DFT results

Formula	Space group	System	Functional	Remark	Result	observed
Pb5Sn2S7	P-1	neutral Pb vacancy defect (site 2 of 3), supercell size: 28 atoms	HSE06	-	computed widest gap near the Fermi level 0.458 eV; computed gap between filled and empty levels 0.000 eV	-
IrCoGa2	Fm-3m	-	PBEsol	-	density of states within about 0.4 eV of the Fermi level 0.516 states/eV per atom; spin polarisation near the Fermi level 10.42 %; largest spin moment on one atom 0.221 μB	-
CoAu5	-	(101) film, about 11 Å thick ({331} on the underlying cubic axes)	HSE06	-	computed band gap 0.00 eV	-
Tl2GeSe3	P-1	-	r2SCAN	-	lattice constant a 7.005 Å; lattice constant b 7.076 Å; lattice constant c 8.824 Å	a = 6.925, b = 6.934, c = 8.771 Å (X-ray diffraction, on the paper's own axes)
hexagonal GaTe	P63/mmc	Pd substituting for Ga, 1 in 16	LDA	-	density of states within about 0.4 eV of the Fermi level 0.170 states/eV per atom	-
CrB-type niobium monoboride	-	(100) surface, film thickness 6.6 Å	HSE06	-	density of states within about 0.2 eV of the Fermi level 0.513 states/eV per atom	-
CaAu5Ga	I-4m2	-	PET-OMAD-S (machine-learned potential)	-	volume 18.5 Å³ per atom	-
PtPd2Cu	Cmcm	-	PBEsol	-	density of states within about 0.2 eV of the Fermi level 1.498 states/eV per atom; shear modulus (Hill average) 60.79 GPa; Young's modulus (Hill average) 166.6 GPa; Poisson's ratio (Hill average) 0.370; longitudinal speed of sound in a polycrystal 4.588 km/s; transverse speed of sound in a polycrystal 2.083 km/s	-
Nb4SnSe8	F-43m	-	r2SCAN	-	energy of formation -0.88 eV per atom	-
ZrTi2Te4	C2/m	-	r2SCAN	-	shortest distance between two atoms 2.740 Å	-
Co2Pt6Ni	Fmmm	(010) surface, 5.6 Å film	r2SCAN+rVV10	-	density of states within about 0.2 eV of the Fermi level 0.807 states/eV per atom; spin polarisation near the Fermi level -50.22 %; largest spin moment on one atom 2.267 μB	-
Pb4S3Te	Amm2	neutral antisite Pb on the Te sublattice, supercell size: 32 atoms	MS2	doubtful: the moment doesn't fit the electron count, so bands are partly filled on this k-mesh	computed gap between filled and empty levels 0.000 eV	-
SrAgTeF	P4/nmm	(100) surface, film thickness 10.7 Å	PBEsol+D3(BJ)	-	ionization potential 3.39 eV	-
SnGeTa2O6	C2	-	LAK	doubtful: it includes the strain energy of another functional's geometry	energy of mixing from SnTaO3 and GeTaO3 in the C2 structure -7.640 meV/atom	-
Na3Mn2SbO6	C2/m	-	r2SCAN+rVV10	-	largest spin moment on one atom 4.370 μB	-
IrCo7	R-3m	(11-20) surface, film thickness 5.1 Å	PBEsol	-	work function 4.66 eV	-